## Pb4CdS5 (I4)
r2SCAN results
hole mass (harmonic mean over directions): 0.362 m_e

## As₂Ca₄CdMgP₂ (Cm), +0.5% equibiaxial strain in (001)
PET-MAD-S 1.6 (machine-learned potential) results
volume: 24.7 Å³/atom

## cubic SrVO3 (Pm-3m), +2.25% shear strain between [110] and [001]
rMS-RPBEl results
density of states within about 0.2 eV of the Fermi level: 0.299 states/eV per atom
spin polarisation near the Fermi level: 96.45 %
largest spin moment on one atom: 1.037 μB
energy relative to the unstrained cell: 2.044 meV/atom
shear stress: 2.530 GPa

## As₃B₅PSb (R3m)
PBEsol results
transverse speed of sound in a polycrystal: 4.834 km/s
elastic Debye temperature: 655.6 K

## Cu₄HgSe₆Sn₂Te₂Zn (Cm), [010] axis strained by +3%, remaining dimensions unchanged
HSE06 results
theoretical smallest direct gap: 0.373 eV

## BeHgPbSe4 (I-4)
PBEsol results
shear modulus (Hill average): 15.41 GPa
Young's modulus (Hill average): 40.25 GPa
elastic constant C11: 45.93 GPa
elastic constant C12: 23.95 GPa
elastic constant C13: 31.04 GPa
elastic constant C33: 50.10 GPa

## PdNiAu6 (I4/mmm), +2% biaxial strain in the (001) plane
PBEsol results
volume: 15.9 Å³/atom

## AgNi₂Sn₄ (R3̄m)
PBEsol results
energy of formation: -0.21 eV/atom

## NbRb₃Se₃Te (Cc)
MGGAC results
hole mass (harmonic mean over directions): 2.179 m_e

## CoMn₃Ni₇Pt (Pmm2)
optB86b-vdW results
net moment: 1.27 μB/atom

## Br₂Cl₄CsPtRb (I4̄m2)
HSE06 results
remark: doubtful
hole mass (harmonic mean over directions): 1.748 m_e

## PdTa₄ (I4/m)
r2SCAN results
density: 15.77 g/cm³
mean distance to the nearest neighbour: 2.817 Å
lattice constant a: 7.184 Å
lattice constant c: 3.387 Å
mean distance from the Pd site to its 8 nearest neighbours: 2.850 Å

## Nb2TaVGe2 (Immm), on the lattice of Zr2TaVGe2
r2SCAN results
bulk modulus: 127 GPa

## In₇Pt₄Rh₂Sn (Pm)
HSE12 results
theoretical band gap: 0.00 eV

## Hg3ZnSTe3 (R3m)
Stillinger-Weber (force field) results
lowest optical phonon at the zone centre (negative if imaginary): 27.49 cm⁻¹

## Na₂PdS₂ (Cmc2₁)
PBEsol results
lowest optical phonon at the zone centre (negative if imaginary): 32.51 cm⁻¹

## BrPPo (P3m1)
r²SCAN+rVV10 results
hole mass (harmonic mean over directions): 0.173 m_e

## CsZnCdBO3Cl2 (R3)
r2SCAN results
volume: 25.0 Å³/atom

## F₂Xe (I4/mmm), +0.75% axial strain in the [001] direction
LDA results
volume: 18.4 Å³/atom

## Ge₃Pb₂Se₅ (R3̄m)
optB88-vdW results
theoretical band gap: 0.23 eV

## Ca2CdZnSe4 (Fmm2)
BEEF-vdW results
volume: 31.6 Å³/atom

## NbO₈Sc₂V (I4̄m2), at the lattice parameters of Y₂NbVO₈
HSE06 results
theoretical band gap: 4.51 eV

## ZnS (P3m1), -0.8% biaxial strain in the (11-20) plane
PBEsol results
volume: 19.1 Å³/atom
experiment: unstrained ZnS (4-layer polytype, P63mc): volume = 19.81 Å³/atom (diffraction)

## AsF₅Fr₂O (I4mm), [110] axis strained by -2.4%, remaining dimensions unchanged
HISS results
theoretical smallest direct gap: 6.228 eV
hole mass (harmonic mean over directions): 2.440 m_e